compound  symmetry  system  theory  remark  result  measured
MgZnSn2As4  I-4  Si substituting for As, 1 in 16  HSE  -  calculated widest gap near the Fermi level 0.660 eV; calculated gap between filled and empty levels 0.000 eV  -
Na2TiTeO6  R3  F substitutional on O (F(O)) (site 2 of 2), 1 in 18  r2SCAN+D3(BJ)  -  calculated widest gap near the Fermi level 1.918 eV; calculated gap between filled and empty levels 0.494 eV  -
scheelite-type barium tungstate  I4_1/a  Re substitutional on W (Re(W)), 1 in 4  DD-RSH-CAM  doubtful  calculated widest gap near the Fermi level 3.859 eV  -
YHSe2  -  sheet  HSE  -  calculated widest gap near the Fermi level 2.688 eV; calculated gap between filled and empty levels 2.688 eV  -
BiSb3SeTe5  -  Pb substituting for Sb (site 2 of 3) in a sheet, 1 in 6  PBEsol+D3  -  calculated widest gap near the Fermi level 0.612 eV; calculated gap between filled and empty levels 0.000 eV  -
TaOCl2Br  C2/m  neutral O vacancy (V(O)), 30-atom cell  rVV10  doubtful: the moment doesn't fit the electron count, so bands are partly filled on this k-mesh  calculated widest gap near the Fermi level 2.281 eV; calculated gap between filled and empty levels 0.000 eV  -
Mg2AgGaTe4  I-42m  -  r2SCAN+rVV10  -  calculated widest gap near the Fermi level 1.682 eV; calculated gap between filled and empty levels 1.682 eV  -
Cd2HgZnSe4  Amm2  neutral Hg vacancy (V(Hg)), 32-atom cell  HSE  doubtful: the moment doesn't fit the electron count, so bands are partly filled on this k-mesh  calculated widest gap near the Fermi level 0.981 eV; calculated gap between filled and empty levels 0.000 eV; net spin moment of the cell 1.747 μB; largest spin moment on one atom 0.255 μB  -
Li2InGaSe4  I-4  -  PBE0  -  calculated widest gap near the Fermi level 3.608 eV; calculated gap between filled and empty levels 3.608 eV  -
Al2BAs3  I-4m2  neutral B vacancy (V(B)), 30-atom cell  GGA-PBEsol  -  calculated widest gap near the Fermi level 0.742 eV; calculated gap between filled and empty levels 0.000 eV  -
ilmenite-type nickel titanate  -  Bi substitutional on Ti (Bi(Ti)), 25% Bi  sX-LDA  not the ground state  calculated widest gap near the Fermi level 2.207 eV; calculated gap between filled and empty levels 1.185 eV; net spin moment of the cell 7 μB; largest spin moment on one atom 1.807 μB  -
YSc3In2N6  Amm2  -  r2SCAN0  -  calculated widest gap near the Fermi level 2.865 eV; calculated gap between filled and empty levels 2.865 eV  -
K2NaCoN6O12  Fm-3  neutral N vacancy, 44-atom cell  sX-LDA  -  calculated widest gap near the Fermi level 3.013 eV; calculated gap between filled and empty levels 3.013 eV; net spin moment of the cell 1 μB; largest spin moment on one atom 0.598 μB  -
Mg3GaAlN4  Cc  neutral Mg vacancy (site 1 of 3), 36-atom cell  r²SCAN  doubtful: the cell isn't fully relaxed  calculated widest gap near the Fermi level 2.799 eV; calculated gap between filled and empty levels 0.000 eV  -
Pb4Sn3S5Se2  Cm  neutral Pb antisite on the Sn site (Pb(Sn)) (site 1 of 3), 42-atom cell  HSE  doubtful: the cells may differ in a second way, such as a distortion that only some of them made, so their differences needn't come from the stated change  calculated widest gap near the Fermi level 0.382 eV; calculated gap between filled and empty levels 0.382 eV  -
barium carbonate (BaCO3)  Imm2  N substitutional on O (N(O)) (4-fold site), 1 in 18  HSE  doubtful  calculated widest gap near the Fermi level 3.471 eV  -
ScTl2BiS4  P2/m  Ge substitutional on Bi (Ge(Bi)), 1 in 4  GGA-PBEsol  -  calculated widest gap near the Fermi level 0.347 eV; calculated gap between filled and empty levels 0.000 eV  -
KAuC2  P4/mmm  -  DD-RSH-CAM  -  calculated widest gap near the Fermi level 3.642 eV; calculated gap between filled and empty levels 3.642 eV  -
MnGa2S3Te  P1  Zn substitutional on Ga (Zn(Ga)) (site 1 of 2), 1 in 10  HSE  -  calculated widest gap near the Fermi level 1.462 eV; calculated gap between filled and empty levels 0.950 eV; net spin moment of the cell 24 μB; largest spin moment on one atom 4.486 μB  -
AgZn3InS5  P1  Sb substitutional on S (Sb(S)) (site 2 of 10), 1 in 20  r2SCAN+D3(BJ)-ATM  -  calculated widest gap near the Fermi level 0.626 eV; calculated gap between filled and empty levels 0.626 eV  -
α-PbO2-type tin dioxide  Pbcn  B substitutional on Sn (B(Sn)), 1 in 8  HSE  -  calculated widest gap near the Fermi level 2.282 eV; calculated gap between filled and empty levels 2.282 eV; net spin moment of the cell 1 μB; largest spin moment on one atom 0.634 μB  SnO2 (Pbcn): band gap = 3.74 eV (film, optical transmission)
Hf2Zr2S3Se5  P1  -  M06-2X  -  calculated widest gap near the Fermi level 3.480 eV; calculated gap between filled and empty levels 3.480 eV  -
MgV2P2O10  C2/m  -  r2SCAN0  doubtful  calculated widest gap near the Fermi level 4.835 eV  -
RbGeBr2I  P2_1/m  neutral I vacancy (V(I)), 30-atom cell  LDA  -  calculated widest gap near the Fermi level 2.056 eV; calculated gap between filled and empty levels 0.360 eV  -